BiCuOSe (bismuth copper oxyselenide) (space group #129) by revPBE+D3 → longitudinal sound velocity 3.95 km/s, S-wave velocity V_S 2.07 km/s, Θ_D 268 K; vs lab value: longitudinal speed of sound = 3290 m/s (298 K), transverse speed of sound = 1900 m/s, Debye temperature = 243 K (298 K, from elastic constants)
CoSb3 (space group Im-3) by LAK → longitudinal sound velocity 4.61 km/s, S-wave velocity V_S 2.87 km/s, Θ_D 323 K; vs lab value: longitudinal speed of sound = 4.59 km/s (skutterudite, 298 K, 99.5% dense), transverse speed of sound = 2788 m/s, Debye temperature = 307 K (from the speed of sound)
YAG (yttrium aluminum garnet) by r2SCAN+rVV10 → longitudinal sound velocity 8.66 km/s, S-wave velocity V_S 4.99 km/s, Θ_D 748 K; vs lab value: longitudinal speed of sound = 8.56 km/s (garnet), transverse speed of sound = 4.95 km/s, Debye temperature = 754 K (cubic, single crystal)
AgGdGe (space group #189) by vdW-DF2 → longitudinal sound velocity 3.60 km/s, S-wave velocity V_S 2.02 km/s, Θ_D 233 K
B32 InLi by r²SCAN → longitudinal sound velocity 3.56 km/s, S-wave velocity V_S 1.99 km/s, Θ_D 231 K
tetradymite-type Sb2SeTe2 (space group #166) by OFR2 → longitudinal sound velocity 2.92 km/s, S-wave velocity V_S 1.71 km/s, Θ_D 172 K
chalcopyrite copper gallium selenide (space group #122) by OFR2 → longitudinal sound velocity 4.49 km/s, S-wave velocity V_S 2.35 km/s, Θ_D 279 K; vs lab value: Debye temperature = 275 K (chalcopyrite)
LaTe3 (lanthanum tritelluride) (space group #63) by SCAN → longitudinal sound velocity 3.02 km/s, S-wave velocity V_S 1.71 km/s, Θ_D 162 K; vs lab value: Debye temperature = 180.4 K (single crystal, calorimetric, relaxation calorimetry)
Au (gold) by vdW-DF3-opt2 → longitudinal sound velocity 3.13 km/s, S-wave velocity V_S 1.05 km/s, Θ_D 136 K; vs lab value: longitudinal speed of sound = 3.24 km/s (polycrystal, 295 K), transverse speed of sound = 1220 m/s, Debye temperature = 170 K (fcc)
filled skutterudite Fe4LaSb12 by DFT-LDA → longitudinal sound velocity 4.79 km/s, S-wave velocity V_S 2.77 km/s, Θ_D 327 K; vs lab value: longitudinal speed of sound = 4.6 km/s (skutterudite, 298 K, 99% dense), transverse speed of sound = 2.71 km/s (skutterudite, 298 K, 99% dense), Debye temperature = 314 K (polycrystal, calorimetric, relaxation calorimetry)
corundum-type titanium sesquioxide (space group #167) by GGA-PBEsol → longitudinal sound velocity 8.65 km/s, S-wave velocity V_S 4.36 km/s, Θ_D 671 K; vs lab value: longitudinal speed of sound = 8.535 km/s (α-Al2O3 type, 296 K, Hill average of single-crystal constants, ultrasonic pulse), transverse speed of sound = 4.529 km/s (α-Al2O3 type, 300 K, Hill average of single-crystal constants, ultrasonic pulse), Debye temperature = 674 K (corundum, calorimetric)
cubic Laves phase Zn2Zr by r2SCAN+D3 → longitudinal sound velocity 5.41 km/s, S-wave velocity V_S 3.19 km/s, Θ_D 416 K; vs lab value: Debye temperature = 340 K (single crystal, calorimetric, T^3 term of the specific heat below 7 K)